r2SCAN predicts that rock-salt chromium nitride (space group Fm-3m, cubic) (remark: not the ground state) has a magnetic moment per atom of 1.42 Bohr magnetons per atom.

PBE predicts that MgGeO3 (space group C2/m) (+3% biaxial strain in the (001) plane, other dimensions held) has a m_e* of 0.29 mₑ.

PBE predicts that triclinic Ge3N4O2Si (space group P1, triclinic) (+1.6% strain along [010], no Poisson relaxation) has an average nearest-neighbor distance of 1.750 Å, a shortest Si–X distance (X in the first shell) of 1.645 Å and a first-shell Si bond distance (max.) of 1.755 Å.

SCAN predicts that a sheet of ScGe2SbS5 (+1% biaxial strain in its plane) (remark: doubtful) has an ionization potential of 6.72 eV.

r2SCAN predicts that YAu2Tl (space group Fm-3m) (at 0.5 GPa) has a unit-cell parameter a of 7.030 Å, a volumetric mass density of 13.14 g/cc, an average nearest-neighbor distance of 3.044 Å, a shortest Tl–X distance (X in the first shell) of 3.044 Å, a first-shell Tl bond distance (max.) of 3.044 Å and a volume strain ε_V of -0.598 %.

PBEsol predicts that B1 aluminum nitride (remark: without LO-TO splitting) has an ω_max(Γ) of 465 cm-1. In experiments on AlN (F-43m), the highest zone-centre phonon is 646 cm⁻¹ (film, infrared spectroscopic ellipsometry).

r2SCAN+rVV10 predicts that monoclinic As2Nb3Sb2Ta (space group Cm, monoclinic) (remark: doubtful: it includes the strain energy of another functional's geometry) has an E_f of -0.47 eV/atom.

r2SCAN gives orthorhombic KPb2ScSe6 (space group Amm2, orthorhombic) an E_f of -0.78 eV/atom.

LDA predicts that monoclinic Cu2InO4Sc (space group C2/m, monoclinic) has a shortest In–X distance (X in the first shell) of 2.152 Å and a first-shell In bond distance (max.) of 2.180 Å.

PBE predicts that In4C2Ge (space group R3m) (at 3 GPa) has a theoretical band gap of 0.00 eV.

PBEsol gives FeAu7 (space group Fm-3m) (remark: not the ground state) a magnetic moment per atom of 0.39 Bohr magnetons per atom.

LDA gives rhombohedral B2PSb (space group R3m, rhombohedral) (8 GPa) a theoretical band gap of 0.29 eV.

LDA predicts that rock-salt vanadium nitride (space group Fm-3m, cubic) has an E_f of -1.37 eV/atom. Experimentally, it has a formation enthalpy of -218 kJ/mol (face centred cubic).

PBE+D3(BJ) gives monoclinic Mo2S3Te5W2 (space group Pm, monoclinic) an E_f of -0.45 eV/atom.

PBEsol gives AgHF2 (space group R-3m) (on the lattice of NaHF2) a wavenumber of the lowest-lying optical phonon at the Brillouin zone centre (negative if imaginary) of 126.7 cm-1.

MACE-MPA-0 (machine-learned potential) predicts that orthorhombic NbPtRu5Ta (space group Pmm2, orthorhombic) ((001) in-plane biaxial strain of -3%) has a strain-induced change in total energy of 37.07 meV atom⁻¹ and an average in-plane stress (σ_xx + σ_yy)/2 (tensile > 0) of -13.75 GPa.

HSE06@PBE gives a freestanding sheet of Mg2SSe6Si (remark: doubtful) an ionization potential of 6.51 eV.

r2SCAN+rVV10 gives monoclinic KLiMn3O6 (space group C2, monoclinic) a magnetic moment per atom of 0.45 Bohr magnetons per atom.

PBE gives orthorhombic BaFe2S3 (space group Cmcm, orthorhombic) (+1.5% strain along [100], no Poisson relaxation) (remark: doubtful) an average nearest-neighbor distance of 2.359 Å, a shortest Fe–X distance (X in the first shell) of 2.173 Å and a first-shell Fe bond distance (max.) of 2.176 Å.

LDA predicts that trigonal SSeZn2 (space group P3m1, trigonal) ((0001) in-plane biaxial strain of +0.75%) has a perpendicular strain ε_⊥ along the (0001) normal of -0.464 %.

vdW-DF-cx predicts that orthorhombic LaLiP2Pb (space group Pmmm, orthorhombic) (-2.25% biaxial strain parallel to (001), zero out-of-plane strain) has a N(E) within ~0.2 eV of E_F of 0.278 states/eV per atom and an average in-plane stress (σ_xx + σ_yy)/2 (tensile > 0) of -4.172 GPa.

PBE predicts that hexagonal TiZn2 (space group P6_3/mmc, hexagonal) (-0.5% strain applied along the [11-20] axis) has a mean transverse normal strain of 0.119 %.

PBE gives CuGe2HfO5 (space group P3m1) a N(E) within ~0.2 eV of E_F of 0.249 states/eV per atom and a largest local spin magnetic moment μ_spin of 0.000 Bohr magnetons.

LDA predicts that rhombohedral N7NbTi4Zr2 (space group R-3m, rhombohedral) ((0001) in-plane biaxial strain of +1.5%) has a N(E) within ~0.4 eV of E_F of 0.408 states/eV per atom.

PBEsol predicts that ZnSe (zinc selenide) ((001) in-plane biaxial strain of -1%) (remark: doubtful) has a static ε_r of 10.2. Experimentally, unstrained ZnSe (cubic, F-43m) has a static permittivity of 9.1 (300 K).

MACE-MPA-0 (machine-learned potential) predicts that CaTiO2Te (space group P3m1) has a wavenumber of the lowest-lying optical phonon at the Brillouin zone centre (negative if imaginary) of 106.5 cm-1.

optB88-vdW gives monoclinic Ge4NiPd2Pt (space group Pm, monoclinic) a N(E) within ~0.2 eV of E_F of 0.343 states/eV per atom.

HSE06@PBE gives orthorhombic O6Si2Zr (space group C222, orthorhombic) a theoretical smallest direct gap of 7.006 eV.

CHGNet 0.3.0 (machine-learned potential) gives WO3 (space group Pm-3m) (+2% biaxial strain in the (110) plane) a strain-induced change in total energy of 13.07 meV atom⁻¹ and an average in-plane stress (σ_xx + σ_yy)/2 (tensile > 0) of 7.369 GPa.

CHGNet 0.3.0 (machine-learned potential) gives wurtzite CdSe (space group P63mc) a cell volume per atom of 29.9 Å³/atom. In experiments on CdSe (P63mc), the volume is 28.05 Å³/atom (diffraction).

PET-OMAD-S (machine-learned potential) gives tetragonal SrHfO3 (strontium hafnate) (space group P4/mbm, tetragonal) ((110) in-plane biaxial strain of -4.5%) a wavenumber of the lowest-lying optical phonon at the Brillouin zone centre (negative if imaginary) of -143.3 cm-1.

LDA gives a freestanding sheet of ClScTe a theoretical band gap of 1.94 eV.